First-principles data

GGA-PBEsol run on LiBaBi (space group P63/mmc) finished: bulk modulus = 30 GPa
DFT-LDA run on GaAl5N4P2 (space group P3m1), neutral point defect Va_Al (site 1 of 5), supercell of 36 atoms (remark: doubtful) finished: net spin moment of the cell = 0.000 μB, largest spin moment on one atom = 0.000 μB
r2SCAN+rVV10 run on Cr3HfTi2N6 (space group P3m1), neutral point defect Va_Cr (site 1 of 3), supercell of 48 atoms finished: density of states within about 0.4 eV of the Fermi level = 0.263 states/eV per atom, spin polarisation near the Fermi level = -10.44 %, net spin moment of the cell = 27.79 μB, largest spin moment on one atom = 2.507 μB
HSE06 hybrid DFT run on Mg2Ru2P(100) (space group P4/mbm), thickness t = 6.0 Å (remark: doubtful) finished: density of states within about 0.2 eV of the Fermi level = 0.237 states/eV per atom
HSE06 hybrid DFT run on Li2HfCl6, point defect Se_Cl in a sheet, on 1 of 24 sublattice sites finished: computed widest gap near the Fermi level = 2.279 eV, computed gap between filled and empty levels = 1.646 eV, net spin moment of the cell = 1 μB, largest spin moment on one atom = 0.627 μB
r2SCAN meta-GGA run on La2Rh2Pd (space group Immm) finished: lattice constant a = 4.629 Å, lattice constant b = 5.703 Å, lattice constant c = 8.179 Å, density = 9.075 g/cm³, mean distance to the nearest neighbour = 2.772 Å, shortest distance between two atoms = 2.743 Å
HSE06 hybrid DFT run on cubic Hf3N4 (space group I-43d), Cu substituting for Hf, 1 in 12 (remark: doubtful: it includes the strain energy of another functional's geometry) finished: substitution energy = 8.97 eV
SevenNet-l3i5 (machine-learned potential) run on BaNi3 (space group R-3m) finished: lowest optical phonon at the zone centre (negative if imaginary) = 57.58 cm⁻¹
vdW-DF-cx run on BaIr2In9 (space group P6/mmm), Sn substituting for In (10-fold site), 1 in 18 finished: density of states within about 0.4 eV of the Fermi level = 0.309 states/eV per atom
r2SCAN meta-GGA run on Ga4NP3(11-20) (space group P3m1), thickness t = 3.7 Å finished: electron affinity = 3.33 eV
r2SCAN+SOC run on BaPt2Zn2(100) (space group I4/mmm), thickness t = 4.3 Å finished: work function = 3.38 eV
r2SCAN-L run on IrBi3O7 (space group Cmcm) finished: density of states within about 0.4 eV of the Fermi level = 0.355 states/eV per atom
r2SCAN meta-GGA run on In2Ga2PSb3 (space group P3m1), (11-20) surface, 10.8 Å film finished: electron affinity = 3.83 eV
HSE06 hybrid DFT run on V2Ru, (0001)-oriented slab, slab thickness ca. 13 Å, Miller indices {111} in the underlying cubic lattice, Ta substitution at the outermost V positions finished: density of states within about 0.2 eV of the Fermi level = 0.518 states/eV per atom
HSE06 hybrid DFT run on Ca4Ag2InGa (space group R-3m), (11-20) surface, 10.4 Å film finished: computed band gap = 0.00 eV
r2SCAN meta-GGA run on WAl, (001)-oriented slab, approx. thickness 11 Å, Si instead of the outermost Al finished: work function = 3.73 eV
HSEsol run on Ti2In5(100) (space group P4/mbm), thickness t = 5.0 Å finished: computed band gap = 0.00 eV; vs observed: bulk Ti2In5 (P4/mbm): band gap 0 eV (metallic, no gap)
GGA-PBEsol run on Nb2InC MAX phase (space group P63/mmc) finished: lattice constant a = 3.158 Å, lattice constant c = 14.33 Å; vs observed: a = 3.169, c = 14.352 Å (293 K, powder XRD)
HSE06 hybrid DFT run on Ca2PtAu (space group Fm-3m), neutral point defect Va_Pt, pure-element reservoirs, 32-atom supercell (remark: doubtful: it includes the strain energy of another functional's geometry) finished: defect formation energy = 1.59 eV
r2SCAN meta-GGA run on RbHS(010) (space group P21/m), thickness t = 15.1 Å finished: electron affinity = 1.29 eV
vdW-DF3-opt1 run on RhGeO4(010) (space group Cmmm), thickness t = 12.6 Å finished: density of states within about 0.2 eV of the Fermi level = 0.506 states/eV per atom
r2SCAN meta-GGA run on LaLuNb2O8 (space group P2), point defect Cl_O (site 1 of 4), on 1 of 16 sublattice sites finished: net spin moment of the cell = 1 μB, largest spin moment on one atom = 0.414 μB
optB86b-vdW run on Y3NiZn2Al3(10-10) (space group P-62m), thickness t = 6.0 Å finished: density of states within about 0.2 eV of the Fermi level = 0.992 states/eV per atom
r2SCAN+SOC run on In4Al2N3P3 (space group Cm), neutral point defect Va_In (next to 3 N and 1 P), supercell of 36 atoms finished: density of states within about 0.4 eV of the Fermi level = 0.246 states/eV per atom
r2SCAN+SOC run on AuAl (space group P-31m), point defect Tl_Al, on 1 of 18 sublattice sites (remark: doubtful: it includes the strain energy of another functional's geometry) finished: substitution energy = 1.70 eV
r2SCAN meta-GGA run on CaY3 (space group P63/mmc) finished: energy of formation = 0.12 eV/atom
HSE06 hybrid DFT run on TiPdSi (space group Pnma), point defect Ga_Si, on 1 of 16 sublattice sites finished: computed gap between filled and empty levels = 0.000 eV
MS-PBEl run on V8Ru(110) (space group I4/mmm), thickness t = 18.8 Å finished: density of states within about 0.2 eV of the Fermi level = 1.247 states/eV per atom
GGA-PBEsol run on Ag2AlBO4 (space group I-4), (100) surface, 7.2 Å film finished: surface energy = 1.43 J/m2
GGA-PBEsol run on TiCrAs(10-10) (space group P-62m), thickness t = 5.7 Å finished: density of states within about 0.2 eV of the Fermi level = 0.677 states/eV per atom, spin polarisation near the Fermi level = -22.15 %, largest spin moment on one atom = 2.174 μB
r2SCAN meta-GGA run on Mg2CoSn (space group P63/mmc), (11-20) surface, 8.8 Å film finished: surface energy = 1.17 J/m2
r2SCAN meta-GGA run on Ni3Ge4(001) (space group C2/m), thickness t = 9.3 Å finished: computed band gap = 0.00 eV